Simulation summary

Task: estimate the rVV10 result for monoclinic N2S3O2 [C2/c].
Answer: lattice parameter c 6.659 angstrom, D_calc 2.190 g cm⁻³, mean nearest-neighbour (NN) spacing 1.536 angstrom and ∠(a, c) of the conventional cell 98.58 deg

Task: estimate the r2SCAN meta-GGA result for tetragonal CaMg2Ag2 [I4/mmm] (+2% (100) biaxial strain).
Answer: lattice parameter c 12.81 angstrom, D_calc 4.305 g cm⁻³, mean nearest-neighbour (NN) spacing 2.887 angstrom, shortest Ag–neighbor distance in the first coordination shell 2.738 angstrom and longest Ag–neighbour distance in the first coordination sphere 2.824 angstrom

Q: What does r2SCAN meta-GGA give for hexagonal TiSiC2 [P6_3mc] (-3% (10-10) biaxial strain)?
A: The lattice parameter c is 10.06 angstrom, the D_calc is 3.692 g cm⁻³, the mean nearest-neighbour (NN) spacing is 1.887 angstrom, the shortest Si–neighbor distance in the first coordination shell is 1.846 angstrom, the longest Si–neighbour distance in the first coordination sphere is 1.951 angstrom and the out-of-plane strain ε⊥ for the (10-10) orientation is 2.164 %.

In the lab, unstrained Ta2Ni (I4/mcm) shows a = 6.216, c = 4.872 Å (diffraction).
Q: What does r2SCAN meta-GGA give for CuAl2-type Ta2Ni (+1% (100) biaxial strain)?
A: The lattice parameter c is 4.891 angstrom, the D_calc is 14.91 g cm⁻³, the mean nearest-neighbour (NN) spacing is 2.563 angstrom, the shortest Ta–neighbor distance in the first coordination shell is 2.622 angstrom, the longest Ta–neighbour distance in the first coordination sphere is 3.320 angstrom and the out-of-plane strain ε⊥ for the (100) orientation is -0.926 %.

Measurements on unstrained Hf (hcp, P63/mmc) find a = 3.2, c = 5.07 Å (298 K) and a density of 13.3 g/cm³ (298 K).
Task: estimate the r2SCAN meta-GGA result for alpha-Hf (-0.5% (10-10) biaxial strain).
Answer: lattice parameter c 5.014 angstrom, D_calc 13.36 g cm⁻³, mean nearest-neighbour (NN) spacing 3.111 angstrom, shortest Hf–neighbor distance in the first coordination shell 3.111 angstrom, longest Hf–neighbour distance in the first coordination sphere 3.204 angstrom and out-of-plane strain ε⊥ for the (10-10) orientation 0.362 %

In the lab, CuC2N3 (Cmcm) shows a = 3.563, b = 6.111, c = 15.259 Å (293 K, powder X-ray diffraction, on the paper's own axes).
Task: estimate the HSE06+D3 result for orthorhombic CuC2N3 [Cmcm] (-2% (001) biaxial strain) (remark: doubtful: two programs disagree under rVV10).
Answer: lattice parameter c 15.71 angstrom

Task: estimate the r2SCAN meta-GGA result for monoclinic BiGaO3 [Cm] (P = 12 GPa).
Answer: lattice parameter c 4.428 angstrom, D_calc 9.296 g cm⁻³, shortest O–neighbor distance in the first coordination shell 1.805 angstrom and change in cell volume -10.41 %

Experiment gives unstrained ZnSnP2 (chalcopyrite, I-42d) a = 5.651, c = 11.302 Å (ordered, X-ray diffraction) and a density of 4.527 g/cm³ (X-ray).
Task: estimate the r2SCAN meta-GGA result for chalcopyrite ZnSnP2 [I-42d] (+2.4% (100) biaxial strain).
Answer: lattice parameter c 11.60 angstrom, D_calc 4.414 g cm⁻³, mean nearest-neighbour (NN) spacing 2.437 angstrom, shortest Sn–neighbor distance in the first coordination shell 2.539 angstrom, longest Sn–neighbour distance in the first coordination sphere 2.541 angstrom and out-of-plane strain ε⊥ for the (100) orientation -2.359 %

Task: estimate the HSE06 hybrid DFT result for FrBiBr6 [R-3] (+2.25% biaxial strain in the (11-20) plane).
Answer: lattice parameter c 9.819 angstrom, D_calc 4.546 g cm⁻³, mean nearest-neighbour (NN) spacing 2.826 angstrom, shortest Bi–neighbor distance in the first coordination shell 2.660 angstrom and longest Bi–neighbour distance in the first coordination sphere 2.671 angstrom

Task: estimate the HSE06 hybrid DFT result for tetragonal K2CaCdSb2 [P-4m2] ([100] axis strained uniaxially by -1.2%).
Answer: lattice parameter c 8.445 angstrom, D_calc 3.771 g cm⁻³, mean nearest-neighbour (NN) spacing 3.254 angstrom, shortest K–neighbor distance in the first coordination shell 3.653 angstrom, longest K–neighbour distance in the first coordination sphere 3.913 angstrom and mean transverse strain ε_trans 0.264 %

Q: What does HSE06+D3 give for rhombohedral H6O2ICl [R3m] (-3% (0001) biaxial strain) (remark: doubtful: two programs disagree under rVV10)?
A: The lattice parameter c is 21.49 angstrom.

Measurements on unstrained HfSiO4 (scheelite type, I41/a) find a = 4.719, c = 10.433 Å and a density of 7.76 g/cm³.
Task: estimate the r2SCAN meta-GGA result for scheelite-type HfSiO4 [I41/a] (+2.4% biaxial strain in the (110) plane).
Answer: lattice parameter c 10.71 angstrom, D_calc 7.471 g cm⁻³, mean nearest-neighbour (NN) spacing 1.732 angstrom, shortest Si–neighbor distance in the first coordination shell 1.652 angstrom, longest Si–neighbour distance in the first coordination sphere 1.666 angstrom and out-of-plane strain ε⊥ for the (110) orientation -1.557 %

Task: estimate the GGA-PBEsol result for rhombohedral ReAgF6 [R-3].
Answer: lattice parameter c 15.22 angstrom, D_calc 5.305 g cm⁻³ and mean nearest-neighbour (NN) spacing 1.961 angstrom

Task: estimate the r2SCAN+rVV10 result for trigonal HgGeTe [P3m1] (remark: doubtful: two programs disagree under rVV10).
Answer: lattice parameter c 5.413 angstrom

Q: What does GGA-PBEsol give for tetragonal Sr2AlNbO6 [I4/m] ([110] axis strained uniaxially by -1.2%)?
A: The lattice parameter c is 7.805 angstrom, the D_calc is 5.583 g cm⁻³, the mean nearest-neighbour (NN) spacing is 2.057 angstrom, the shortest Al–neighbor distance in the first coordination shell is 1.880 angstrom, the longest Al–neighbour distance in the first coordination sphere is 1.921 angstrom and the mean transverse strain ε_trans is 0.319 %.

Task: estimate the HSE06 hybrid DFT result for rhombohedral B5PAsSb3 [R3m] (+1.5% (10-10) biaxial strain).
Answer: lattice parameter c 44.09 angstrom, D_calc 5.408 g cm⁻³, mean nearest-neighbour (NN) spacing 2.118 angstrom, shortest B–neighbor distance in the first coordination shell 1.957 angstrom, longest B–neighbour distance in the first coordination sphere 2.310 angstrom and out-of-plane strain ε⊥ for the (10-10) orientation -0.481 %

Task: estimate the r2SCAN meta-GGA result for BaAgGe3 [Fmm2].
Answer: lattice parameter c 10.55 angstrom, D_calc 6.676 g cm⁻³, mean nearest-neighbour (NN) spacing 2.823 angstrom and Ba–neighbour distance averaged over the 18 closest atoms 3.588 angstrom

Measurements on In2Te3 (tetradymite type, R-3m) find a = 4.27, c = 29.65 Å (high-pressure phase). Measurements on unstrained In2Te3 (β, F-43m) find a density of 5.73 g/cm³ (300 K).
Q: What does r2SCAN+D3(BJ) give for Bi2Te3-type In2Te3 [R-3m] (+4.5% uniaxial strain along [11-20])?
A: The lattice parameter c is 28.88 angstrom, the D_calc is 6.506 g cm⁻³, the mean nearest-neighbour (NN) spacing is 2.909 angstrom, the shortest Te–neighbor distance in the first coordination shell is 2.866 angstrom, the longest Te–neighbour distance in the first coordination sphere is 3.206 angstrom and the mean transverse strain ε_trans is -1.610 %.

Task: estimate the r2SCAN meta-GGA result for trigonal ordered Sn1.5Si1.5Pb [P3m1] (+1% (10-10) biaxial strain).
Answer: lattice parameter c 14.66 angstrom, D_calc 5.727 g cm⁻³, mean nearest-neighbour (NN) spacing 2.651 angstrom, shortest Sn–neighbor distance in the first coordination shell 2.618 angstrom, longest Sn–neighbour distance in the first coordination sphere 2.958 angstrom and out-of-plane strain ε⊥ for the (10-10) orientation -0.513 %

In experiments on unstrained BaAg2Sn2 (ThCr2Si2 type, I4/mmm), a = 4.81, c = 11.35 Å (X-ray diffraction) and the density is 7.47 g/cm³ (X-ray density, X-ray diffraction).
Task: estimate the GGA-PBEsol result for tetragonal BaAg2Sn2 [I4/mmm] (-1.5% (100) biaxial strain).
Answer: lattice parameter c 11.20 angstrom, D_calc 7.691 g cm⁻³, mean nearest-neighbour (NN) spacing 2.924 angstrom, shortest Sn–neighbor distance in the first coordination shell 2.745 angstrom, longest Sn–neighbour distance in the first coordination sphere 2.828 angstrom and out-of-plane strain ε⊥ for the (100) orientation 1.051 %

Task: estimate the HSE06 hybrid DFT result for hexagonal ordered Ca2NCl0.5I0.5 [P-6m2] ([11-20] axis strained uniaxially by -2%).
Answer: lattice parameter c 13.97 angstrom, D_calc 3.521 g cm⁻³, mean nearest-neighbour (NN) spacing 2.610 angstrom, shortest Ca–neighbor distance in the first coordination shell 2.438 angstrom, longest Ca–neighbour distance in the first coordination sphere 2.486 angstrom and mean transverse strain ε_trans 0.431 %

In experiments on unstrained ZnS (phase not stated), the density is 4.09 g/cm³ (Irtran 2). In experiments on unstrained ZnS (wurtzite 10H, P63mc), a = 3.824, c = 31.2 Å.
Q: What does r2SCAN meta-GGA give for 10H-ZnS [P6_3mc] (-1.5% (11-20) biaxial strain)?
A: The lattice parameter c is 30.67 angstrom, the D_calc is 4.207 g cm⁻³, the mean nearest-neighbour (NN) spacing is 2.315 angstrom, the shortest S–neighbor distance in the first coordination shell is 2.314 angstrom, the longest S–neighbour distance in the first coordination sphere is 2.327 angstrom and the out-of-plane strain ε⊥ for the (11-20) orientation is 1.292 %.

Experimentally, unstrained SnO2 (P42/mnm) has a density of 6.99 g/cm³. Experimentally, unstrained SnO2 (cassiterite, P42/mnm) has a = 4.738, c = 3.187 Å.
Q: What does r2SCAN meta-GGA give for rutile SnO2 [P42/mnm] (+2% biaxial strain in the (100) plane)?
A: The lattice parameter c is 3.272 angstrom, the D_calc is 6.775 g cm⁻³, the mean nearest-neighbour (NN) spacing is 2.062 angstrom, the shortest O–neighbor distance in the first coordination shell is 2.062 angstrom, the longest O–neighbour distance in the first coordination sphere is 2.090 angstrom and the out-of-plane strain ε⊥ for the (100) orientation is -2.540 %.

Q: What does r2SCAN meta-GGA give for tetragonal ScHfO [P4/nmm] (remark: doubtful: two programs disagree under PBEsol)?
A: The lattice parameter c is 9.083 angstrom and the mean distance between the Hf site and its first-shell neighbors is 2.468 angstrom.